| Compound | Symmetry | Case | observed | Theory | Formation energy [eV per atom] |
|---|---|---|---|---|---|
| Mn₂MoAl | Fm-3m, cubic | - | - | r2SCAN meta-GGA | -0.14 |
| YFe₄Si₄ | P4/nmm, tetragonal | ISPIN = 1 | - | r2SCAN meta-GGA | -0.40 |
| Ba₂AlRuO₆ | P-3m1, trigonal | - | - | r2SCAN meta-GGA | -2.56 |
| lithium metaborate | Pca2₁, orthorhombic | - | LiBO2 (P21/c): formation enthalpy = -1032.2 kJ/mol, or -2.6745 eV/atom (298.15 K) | HSE06 hybrid DFT | -2.49 |
| AgHg2InTe4 | I-42m | - | - | r2SCAN+rVV10 | -0.24 |
| TlCuS | P4/nmm | - | formation enthalpy = -88.31 kJ/mol (298 K, EMF of cells with a Cu+ solid electrolyte) | r2SCAN+rVV10 | -0.34 |
| bromine trichloride | Immm, orthorhombic | ISPIN = 1 | - | DFT (PBE) | 0.01 |
| RbNaTe | P6₃/mmc, hexagonal | - | - | r2SCAN+rVV10 | -1.16 |
| K₂AgAsSe₄ | Fddd, orthorhombic | - | - | DFT (PBE) | -0.58 |
| ScThN₃ | P4/mbm, tetragonal | - | - | r2SCAN meta-GGA | -1.48 |
| NaRh₂B₂ | Fddd, orthorhombic | ISPIN = 1 | - | r2SCAN meta-GGA | -0.33 |
| Li₇Al | Im-3m, cubic | - | - | DFT (PBE) | -0.04 |
| Cs₃CoI₅ | I4/mcm, tetragonal | - | - | DFT (PBE) | -1.09 |
| NbRuGe | Pnma, orthorhombic | ISPIN = 1 | - | r2SCAN meta-GGA | -0.46 |
| Sc4Ni3Be3Si2 | Amm2 | - | - | DFT (PBE) | -0.55 |
| Rb₂AlTi₂BO₈ | P3, trigonal | - | - | r2SCAN meta-GGA | -2.92 |